Calculated properties

InBAsSb in Pmm2 by PET-OMat-S (machine-learned potential) → enthalpy of formation 0.27 eV per atom
lead zirconate titanate 50/50 (Pb2ZrTiO6) in P4mm by DFT-PBE → harmonic average of the effective mass of holes over crystal directions 0.571 m₀
Bi3TaO7 in P-1 by DFT-PBE → enthalpy of formation -1.80 eV per atom
MnFeCo2 in Imm2, -2.4% biaxial strain in the (001) plane by MEAM (force field) → cell volume per atom 11.1 A^3/atom
Cd10SSe9 in Cm by HSE06@PBE → calculated bandgap energy 1.42 eV
ZrMoP in P-62m, -1.6% biaxial strain in the (0001) plane by DFT-PBE (remark: doubtful: it includes the strain energy of another functional's geometry) → energy relative to the unstrained structure 23.04 meV atom⁻¹
MgCdIn4O8 in F-43m by SevenNet-l3i5 (machine-learned potential) → enthalpy of formation -1.66 eV per atom
ZrSiC2 in Pm by DFT-PBE (remark: doubtful: the gap is so narrow that the bands may be inverted) → me* 1.08 m₀
rock-salt yttrium monoarsenide by DFT-PBEsol → theoretical density 5.722 g cm⁻³, mean distance to the closest neighbouring atom 2.875 Å, unit-cell parameter a 5.751 Å, average distance from the As site to its 6 nearest neighbors 2.875 Å; vs measured: density = 5.59 g/cm³ (298 K), a = 5.796 Å (NaCl structure)
La2GeBr2 in R-3m, on the lattice of La2GeI2 by LDA (VWN) → me* 0.46 m₀
Co3Ni2Si10 in C2/m, +1% uniaxial strain along [001] by DFT-r2SCAN → N(E) within ~0.4 eV of EF 0.198 states/eV per atom, energy relative to the unstrained structure 1.163 meV atom⁻¹, uniaxial stress (tension positive) 2.995 GPa
MoSSe in P-6m2, -1.5% biaxial strain in the (0001) plane by DFT (LDA) → calculated bandgap energy 0.78 eV; vs measured: MoSSe (Janus 1H monolayer, P3m1): optical gap = 1.75 eV (monolayer, 77 K, photoluminescence)
Si5Ge3 in P-43m, at 1.5 GPa by DFT-PBEsol (remark: without LO-TO splitting) → highest optical phonon frequency at Γ 476 1/cm
HfNbP2 in P-3m1, P-3m1 order with 25% unlike pairs by DFT-PBE (remark: doubtful: it includes the strain energy of another functional's geometry) → energy relative to the P-6m2 ordering 10.72 meV atom⁻¹
Li4TeO5 in P-1, -1.5% biaxial strain in the (010) plane by PW91 → harmonic average of the effective mass of holes over crystal directions 2.075 m₀
MnNiCoPd in P4mm by vdW-DF-C09 → magnetic moment 1.61 μB per atom